Computed values

r2SCAN+SOC predicts that rhombohedral Bi2HfBa [R-3m] ((0001) in-plane biaxial strain of +2%) has an atomic volume of 34.8 Å3/atom.
hybrid DFT (HSE06) gives monoclinic GeSi3 [P2/m] ((010) in-plane biaxial strain of -1.5%) an atomic volume of 20.3 Å3/atom.
DFT (r2SCAN) gives triclinic Sn2Ge2Te5Se3 [P1] (remark: doubtful: it relaxed to a cell whose proportions differ from the given one's by over 8%) an atomic volume of 34.5 Å3/atom.
rSCAN gives cubic Co3Pt [Pm-3m] an atomic volume of 12.1 Å3/atom.
vdW-DF-cx gives trigonal nickel diselenide [P-3m1] ((0001) in-plane biaxial strain of -1.2%) an atomic volume of 18.0 Å3/atom. Experiment gives unstrained NiSe2 (Pa-3) a volume of 17.65 Å³/atom (diffraction).
PET-OMat-S (machine-learned potential) gives ZrAl3-type InPd3 (-1% uniaxial strain parallel to [001]) an atomic volume of 16.4 Å3/atom.
DFT (r2SCAN) gives tetragonal InAu2Hf [P4/mmm] an atomic volume of 19.6 Å3/atom. In experiments on InAu2Hf (Fm-3m), the volume is 17.28 Å³/atom (diffraction).
DFT-PBEsol predicts that anatase-type SnO2 [I41/amd] has an atomic volume of 13.8 Å3/atom. In experiments on SnO2 (P42/mnm), the volume is 11.91 Å³/atom (diffraction).
DFT (LDA) predicts that orthorhombic SnGe5 [Imm2] has an atomic volume of 23.6 Å3/atom.
DFT-PBEsol gives tetragonal zinc germanate [I-42m] an atomic volume of 13.1 Å3/atom. In experiments on Zn2GeO4 (R-3), the volume is 13.41 Å³/atom (diffraction).
DFT-PBEsol predicts that orthorhombic Ga3Ni3Co3ZrHf2 [Imm2] has an atomic volume of 13.4 Å3/atom.
DFT (LDA) predicts that SrCaO4 [C2] has an atomic volume of 13.1 Å3/atom.